Simulation summary

The point defect P_B in Pd2B (No. 58) (1-in-8 replacement) was studied in r2SCAN+SOC, where its density of states N(E) averaged over approximately EF ± 0.4 eV equals 0.237 states/eV per atom.
The point defect Ag_Ru in La2RuCo3 (No. 194) (1-in-6 replacement) was studied in r2SCAN, where its density of states N(E) averaged over approximately EF ± 0.4 eV equals 1.275 states/eV per atom.
Within r2SCAN, the (001) surface of CuIn2Sb2 (No. 14) (5.6 Å thick) is found to have a surface energy γ of 0.34 J m-2.
Within r2SCAN, W4AlSe8 (F-43m) is found to have an enthalpy of formation of -0.56 eV atom⁻¹.
Pb2FeBiO6 (No. 12) was studied in r2SCAN (remark: not the ground state), where its density of states N(E) averaged over approximately EF ± 0.2 eV equals 0.027 states/eV per atom, its spin polarisation near the Fermi level equals 41.60 % and its maximum atom-resolved spin moment equals 2.569 Bohr magnetons.
Within LDA, Fe substituting for Pd in Ta2PdS6 (C2/m) (1 in 5) (remark: doubtful: it includes the strain energy of another functional's geometry) is found to have an energy of substitution of 0.62 eV.
The point defect Na_Si in MnP-type platinum silicide (1-in-16 replacement) was studied in rev-vdW-DF2 (remark: doubtful: it includes the strain energy of another functional's geometry), where its energy of substitution equals 0.72 eV.
Sb substituting for P in LiNiPO4 (Cmcm) (1 in 6) was studied in HSE06, where its calculated largest energy gap near the Fermi level equals 4.465 eV, its calculated gap between the highest occupied and lowest unoccupied levels equals 4.465 eV, its total magnetic moment per cell equals 12 Bohr magnetons and its maximum atom-resolved spin moment equals 1.762 Bohr magnetons. Measurements on undoped LiNiPO4 (Pnma) find an optical gap of 5.1 eV (powder, main absorption edge in diffuse reflectance).
Within PBEsol, Y2Ir4RhB4 (No. 69) is found to have a density of states N(E) averaged over approximately EF ± 0.4 eV of 0.275 states/eV per atom.
Li2SiGe3As6 (No. 1) was studied in PET-MAD-S 1.6 (machine-learned potential), where its enthalpy of formation equals -0.22 eV atom⁻¹.
The (11-20) surface of PdPt2Sb2 (No. 166) (8.0 Å thick) was studied in HSE06, where its electron work function equals 4.77 eV.
The (010) surface of BaMgSi (No. 62) (11.9 Å thick) was studied in PBEsol+D3, where its surface energy γ equals 1.05 J m-2.
Within PBEsol, CaPdBN (P4/nmm) is found to have a volume of 13.2 Å³/atom.
Within MS-B86bl, Sc4AgCu2Ga (No. 166) is found to have a density of states N(E) averaged over approximately EF ± 0.4 eV of 0.719 states/eV per atom.
Within PBEsol, the (100) surface of CeIrGe3 (No. 107) (8.7 Å thick) is found to have a net spin moment of 0.10 μ_B/atom.
The (110) surface of Y3RhNi (No. 11) (13.7 Å thick) was studied in PET-OMat-S (machine-learned potential), where its surface energy γ equals 1.15 J m-2.
Within r2SCAN, the (10-10) surface of Pt5Ni (No. 189) (12.2 Å thick) is found to have a net spin moment of 0.50 μ_B/atom.
Mn2CoSb (No. 216) was studied in PBEsol+SOC, where its density of states N(E) averaged over approximately EF ± 0.2 eV equals 0.790 states/eV per atom, its maximum atom-resolved spin moment equals 2.929 Bohr magnetons and its maximum absolute local orbital moment equals 0.036 Bohr magnetons.
The (10-11) surface of Sr2CN2F2 (No. 164) (9.6 Å thick) was studied in r2SCAN, where its ionisation energy equals 4.81 eV.
Al2Si2SO5 (No. 8) was studied in Hartree-Fock, where its bulk elastic modulus equals 158 GPa.
Within HSE06, the (11-20) surface of YGaN2 (P3m1) (3.5 Å film) is found to have a surface energy γ of 0.86 J m-2.
The point defect Mn_Ru in OsRuP4 (No. 10) (1-in-8 replacement) was studied in r2SCAN+rVV10, where its total magnetic moment per cell equals 1 Bohr magnetons and its maximum atom-resolved spin moment equals 1.274 Bohr magnetons.
Within r2SCAN, the point defect In_Al (q = 0) (site 2 of 3) in In3GaAl3P7 (No. 8) (calculated in a cell of 42 atoms) is found to have an avg. 1NN radial relaxation around the defect (+ outward, − inward) of 0.141 Å and a max. displacement of host atoms of 0.148 Å.
SrAu3 (No. 166) was studied in r2SCAN+SOC, where its density of states N(E) averaged over approximately EF ± 0.2 eV equals 0.306 states/eV per atom and its ⟨vF⟩ equals 8.022 10⁵ m/s.